Ga4AsSb3 (Amm2) / r²SCAN (remark: without LO-TO splitting) / ω_max(Γ) 233 cm^-1
GaBPSb (I212121, orthorhombic) / MACE-MPA-0 (machine-learned potential) (remark: without LO-TO splitting) / ω_max(Γ) 443 cm^-1
Sc2HfAlN (P4/mmm) / MACE-MPA-0 (machine-learned potential) (remark: without LO-TO splitting) / ω_max(Γ) 443 cm^-1
ordered In0.375Ga0.375Al0.25As (R3m, rhombohedral) / r²SCAN (remark: without LO-TO splitting) / ω_max(Γ) 376 cm^-1
In5AlP4Sb2 (P3m1), -0.75% uniaxial strain along [1-100] / GGA-PBEsol (remark: without LO-TO splitting) / ω_max(Γ) 405 cm^-1
intermetallic CoPd5 (P-62m, hexagonal) / HSE (remark: doubtful: the run may have ended in a false, metastable or unconverged electronic or spin state; without LO-TO splitting) / ω_max(Γ) 204 cm^-1
intermetallic Nb2RuNi (P4/mmm, tetragonal) / r²SCAN (remark: without LO-TO splitting) / ω_max(Γ) 257 cm^-1
FeSbS (P21/c) / r²SCAN (remark: without LO-TO splitting) / ω_max(Γ) 415 cm^-1
intermetallic Hf2ZrRh (P4/mmm, tetragonal), +1.6% [110] uniaxial strain, lateral dimensions fixed / SG4 (remark: without LO-TO splitting) / ω_max(Γ) 184 cm^-1
sodium cesium niobium oxide (Na2CsNbO4) (I-42m, tetragonal), (001) in-plane biaxial strain of -3%, no out-of-plane cell relaxation / BLYP+D3(BJ) (remark: without LO-TO splitting) / ω_max(Γ) 805 cm^-1
GeAs2Te4 (R-3m, rhombohedral), ε_[1-100] = -2.4%, uniaxial / r2SCAN+rVV10 (remark: without LO-TO splitting) / ω_max(Γ) 203 cm^-1
Ru3CoNi2 (Pmmm), on the lattice of Fe3CoNi2 / PET-OMat-S (machine-learned potential) (remark: without LO-TO splitting) / ω_max(Γ) 293 cm^-1
vanadium gallium carbide (V2GaC) (P63/mmc, hexagonal), (0001) plane strained biaxially by +3% / SevenNet-0 (machine-learned potential) (remark: without LO-TO splitting) / ω_max(Γ) 526 cm^-1
ordered Pd4Te0.5S0.5 (P-4, tetragonal) / r²SCAN (remark: without LO-TO splitting) / ω_max(Γ) 268 cm^-1
strontium oxide (SrO2) (Cmcm, orthorhombic), ε_[100] = -2%, uniaxial / GGA-PBEsol (remark: without LO-TO splitting) / ω_max(Γ) 898 cm^-1 [experiment: unstrained SrO2 (I4/mmm): highest zone-centre phonon 865 cm⁻¹ (powder, Raman)]
Ca3AsFBr2 (P4/mmm, tetragonal) / r²SCAN (remark: without LO-TO splitting) / ω_max(Γ) 267 cm^-1
MgBi2S6 (C2/m) / r²SCAN (remark: without LO-TO splitting) / ω_max(Γ) 527 cm^-1
zinc indium hafnium oxide (ZnIn2HfO6) (R3, rhombohedral) / r²SCAN (remark: without LO-TO splitting) / ω_max(Γ) 670 cm^-1
intermetallic Zr4Al (I4/m, tetragonal) / HSE (remark: without LO-TO splitting) / ω_max(Γ) 234 cm^-1
intermetallic WPd3 (I4/mmm, tetragonal), at 10 GPa / GGA-PBEsol (remark: without LO-TO splitting) / ω_max(Γ) 247 cm^-1
Rb4Li2BiSb (Amm2), +3% uniaxial strain along [001] / GGA-PBEsol (remark: without LO-TO splitting) / ω_max(Γ) 410 cm^-1
ottemannite (Sn2S3) (Pnma), +1.5% uniaxial strain along [010], other dimensions held / PBEsol0 (remark: without LO-TO splitting) / ω_max(Γ) 333 cm^-1
epsilon-FeSi-type NiSi, ε_[111] = +1.2%, uniaxial / PET-OMat-S (machine-learned potential) (remark: without LO-TO splitting) / ω_max(Γ) 368 cm^-1 [experiment: NiSi (Pnma): highest zone-centre phonon 398 cm⁻¹ (film, Raman scattering at room temperature)]
scandium cobalt rhodium silicide (ScCoRhSi2) (I-4m2, tetragonal) / r²SCAN (remark: without LO-TO splitting) / ω_max(Γ) 501 cm^-1
intermetallic NiCo2Pt (P4/mmm, tetragonal) / GGA-PBEsol (remark: without LO-TO splitting) / ω_max(Γ) 250 cm^-1
Ca2MgNBi (P4/mmm, tetragonal) / r²SCAN (remark: without LO-TO splitting) / ω_max(Γ) 407 cm^-1
ferroelectric LiNbO3 (R3c, rhombohedral), (11-20) plane strained biaxially by +1% / r²SCAN (remark: without LO-TO splitting) / ω_max(Γ) 884 cm^-1 [experiment: unstrained LiNbO3 (R-3): highest zone-centre phonon 738 cm⁻¹ (powder, Raman scattering)]
RuPd2NiGe2 (P-4m2), +1% uniaxial strain along [001] / HSE (remark: without LO-TO splitting) / ω_max(Γ) 281 cm^-1
ScAgZnAl (F-43m), +2% biaxial strain in the (001) plane / MACE-MPA-0 (machine-learned potential) (remark: without LO-TO splitting) / ω_max(Γ) 235 cm^-1
potassium silver selenide (KAgSe) (P4/nmm, tetragonal), +3.6% shear, axes [001] and [110] / PET-OMAD-S (machine-learned potential) (remark: without LO-TO splitting) / ω_max(Γ) 148 cm^-1
GaB4P4Sb (Imm2) / r²SCAN (remark: without LO-TO splitting) / ω_max(Γ) 735 cm^-1
AgInTe2O8 (C2/m, monoclinic), (001) plane strained biaxially by -1.5% / HSE (remark: without LO-TO splitting) / ω_max(Γ) 880 cm^-1